At the r²SCAN level, Ba4Pd (Pm-3m) shows a volume per atom of 53.4 Å^3/atom.
According to optB86b-vdW, Ga2Cu3Ag3 (Pmmm, orthorhombic) has a calculated band gap of 0.00 eV.
According to PBEsol, AuPd8Ge2 (C2/m, monoclinic) (biaxial ε∥ = -1.5%, (001) plane) has a volume per atom of 14.7 Å^3/atom.
At the HSE06 level, Rh2Ta (Immm, orthorhombic) shows a calculated band gap of 0.00 eV.
At the PET-OMAD-S (machine-learned potential) level, BaZnAlGa2 (Imm2) (remark: without LO-TO splitting) shows a highest-frequency Γ mode without LO–TO splitting of 224 1/cm.
According to HSE06, FeMoV2 (Fm-3m, cubic) has a ν (Hill average) of 0.282, an isotropic aggregate VP of 7.103 km s⁻¹, an isotropic aggregate VS of 3.914 km s⁻¹ and a Debye temperature (elastic) of 556.5 K.
According to r²SCAN, Ni2Y2O7 (Fd-3m, cubic) has a ν (Hill average) of 0.264, an isotropic aggregate VP of 7.951 km s⁻¹, an isotropic aggregate VS of 4.503 km s⁻¹ and a Debye temperature (elastic) of 676.1 K.
At the MACE-MPA-0 (machine-learned potential) level, WP (I4_1md, tetragonal) shows a volume per atom of 14.2 Å^3/atom. In experiments on WP (Pnma), the volume is 14.39 Å³/atom (diffraction).
At the PBEsol level, GaCuMg2Se4 (I-4, tetragonal) (under 4 GPa) shows a threshold energy for strong absorption (10 per micrometer) of 2.302 eV, a reflectance at 589 nm of 26.41 %, a refractive index at a wavelength of 589 nm of 3.096, an imaginary part of the refractive index at 589 nm of 0.228, a refractive index at a wavelength of 193 nm of 2.238 and an imaginary part of the refractive index at 193 nm of 2.203.
According to OFR2, Ga3NAs2 (P3m1, trigonal) has a formation energy of -0.19 eV/atom.
At the EAM (force field) level, PdCo3Fe (P-1, triclinic) (ε_[010] = +1.5%, uniaxial) shows a volume per atom of 12.1 Å^3/atom.
According to LDA, Al2Co (Fm-3m, cubic) has a formation energy of -0.34 eV/atom.